Task: estimate the PBEsol result for RbZn4As3 [P4/mmm] (+0.8% uniaxial strain along [110]).
Answer: unit-cell parameter a 4.136 Å, c-axis lattice parameter 10.20 Å, crystal density 5.441 g/cm3, mean nearest-neighbour distance 2.642 Å, shortest Zn–neighbor distance in the first coordination shell 2.488 Å and longest center-to-vertex distance in the Zn coordination polyhedron 3.221 Å
As measured, unstrained RbZn4As3 (P4/mmm) has a = 4.171, c = 10.355 Å (200 K, diffraction).